DFT results

## Nb3CN2 (I4/mmm)
LAK results
remark: doubtful: it includes the strain energy of another functional's geometry
formation enthalpy: -0.9 eV/atom

## TiGeO4 (I41/a)
TASK results
theoretical band gap Eg: 3.4 eV

## trigonal Mg2Se5Sn4Te (No. 156)
MACE-MPA-0 (machine-learned potential) results
elastic constant C44: 28.12 GPa
Poisson's ratio (Hill): 0.310
polycrystalline longitudinal sound velocity: 3.645 km/s
aggregate shear-wave velocity VS: 1.912 km/s
Debye temperature from elastic constants: 213.2 K

## rhombohedral Cd3Mg2Se2Te3 (No. 160)
HISS results
theoretical lowest direct bandgap: 1.711 eV
harmonic mean of the directional hole effective masses: 0.383 mₑ

## NbTiSi (I4/mmm)
r²SCAN results
lowest zone-center optical phonon frequency (negative if imaginary): 133.8 cm⁻¹

## orthorhombic AlAsIn4P4 (No. 44), +3% biaxial (010) strain at constant perpendicular cell length
GGA-PBEsol results
strain energy: 21.03 meV atom⁻¹
mean in-plane normal stress in the tension-positive convention: 4.242 GPa

## rhombohedral HSe2Ta (No. 160), in the TaS2H lattice
HSE06+D3 results
average nearest-neighbor distance: 2.248 angstrom
mean Se-site bond distance (CN = 6): 2.592 angstrom

## Ge6SSeTe4 (P3m1), -2% biaxial strain in the (0001) plane
rVV10 results
strain energy: 5.730 meV atom⁻¹
mean in-plane normal stress in the tension-positive convention: -1.691 GPa

## monoclinic AuIn4Pd2 (No. 12)
GGA-PBEsol results
c-axis lattice parameter: 9.818 angstrom
mass density: 9.755 g/cm^3
average nearest-neighbor distance: 2.725 angstrom
conventional unit cell angle β: 104.3 °
d_min(Au–first shell): 2.761 angstrom
longest Au bond length in the first coordination shell: 2.849 angstrom

## trigonal N2SeTh2 (No. 164), uniaxially strained by -2% along [1-100]
GGA-PBEsol results
strain energy: 3.661 meV atom⁻¹
uniaxial stress (+ tensile, − compressive): -2.877 GPa

## rhombohedral Al2Ni5 (No. 166)
PBEsol+DMFT results
max. long-lived d moment (PM state): 0.154 μ_B
largest instantaneous d-shell magnetic moment: 1.017 μ_B
ratio of the quasiparticle effective mass to the band mass: 1.498

## monoclinic C3MoNbW (No. 8)
r²SCAN results
electrical resistivity at 300 K: 29 micro-ohm cm

## thiogallate-type cadmium thioaluminate
GGA-PBEsol results
remark: doubtful
average electron effective mass: 0.26 mₑ

## trigonal AsGaInP (No. 156)
HSE results
volume per atom: 24 Å^3/atom

## cubic CaInIrTi (No. 216)
GGA-PBEsol results
bulk modulus: 124 GPa

## Rh3Cu6InSn2 (C2/m)
GAM results
volume per atom: 15 Å^3/atom

## trigonal Ge3S2Se2Te2 (No. 156)
LDA+SOC results
remark: doubtful: it includes the strain energy of another functional's geometry
formation enthalpy: -0.1 eV/atom

## cubic AuPt7 (No. 225)
MS2 results
electronic DOS in a window of about ±0.2 eV centered on the Fermi energy: 1.430 states/eV per atom

## chalcopyrite silver indium telluride
GGA-PBEsol results
G_VRH: 14.48 GPa
E_Hill: 39.19 GPa
elastic constant C11: 56.16 GPa
elastic constant C12: 38.62 GPa
elastic constant C13: 38.62 GPa
elastic constant C33: 56.03 GPa

## rhombohedral AgCa2IO6 (No. 146), uniaxially strained by +3% along [1-100]
r²SCAN-L results
theoretical lowest direct bandgap: 1.571 eV

## VTaNbC3 (P4mm)
GGA-PBEsol results
bulk modulus: 323 GPa

## trigonal F6HgLiRb (No. 149)
PET-MAD-S 1.6 (machine-learned potential) results
bulk modulus: 27 GPa

## hexagonal BaBiCu (No. 187)
r²SCAN results
theoretical band gap Eg: 0.0 eV

## chalcopyrite copper gallium sulfide (No. 122), uniaxially strained by -2% along [110]
HSE results
remark: without LO-TO splitting
highest phonon wavenumber at q = 0 (without LO–TO splitting): 369 cm⁻¹
expt.: unstrained CuGaS2 (chalcopyrite, I-42d): highest zone-centre phonon = 372 cm⁻¹ (Raman spectroscopy)

## tetragonal Cd2HgMgS4 (No. 121), under biaxial strain of +0.5% in the (001) plane
r²SCAN results
remark: without LO-TO splitting
highest phonon wavenumber at q = 0 (without LO–TO splitting): 342 cm⁻¹

## tetragonal CCrFe2Sn (No. 123), +3% strain along the [001] axis, no transverse cell relaxation
HSE results
remark: doubtful
strain energy: 3.703 meV atom⁻¹
uniaxial stress (+ tensile, − compressive): 3.082 GPa

## rhombohedral F3LiPb (No. 160)
DD-r²SCANH results
theoretical band gap Eg: 6.9 eV

## cubic strontium (No. 229)
r²SCAN results
electronic DOS in a window of about ±0.2 eV centered on the Fermi energy: 1.618 states/eV per atom
⟨vF⟩: 2.966 10⁵ m/s
G_VRH: 4.15 GPa
E_Hill: 11.03 GPa
ΔE vs. FCC: 7.18 meV atom⁻¹
Poisson's ratio (Hill): 0.328
expt.: Sr (Fm-3m): shear modulus = 6.03 GPa, Young's modulus = 15.7 GPa; Sr (α (A1), Fm-3m): Poisson's ratio = 0.28 (298 K)

## tetragonal lead metatantalate (No. 123)
HSE results
remark: without LO-TO splitting
highest phonon wavenumber at q = 0 (without LO–TO splitting): 894 cm⁻¹

## tetragonal AgAlIn4Se8 (No. 111)
r²SCAN results
remark: without LO-TO splitting
highest phonon wavenumber at q = 0 (without LO–TO splitting): 359 cm⁻¹

## orthorhombic Mg3S4Zn (No. 65)
r²SCAN-L results
theoretical band gap Eg: 1.6 eV

## CrPb2 (I4/mmm)
SevenNet-0 (machine-learned potential) results
remark: not the ground state
lowest zone-center optical phonon frequency (negative if imaginary): 47.05 cm⁻¹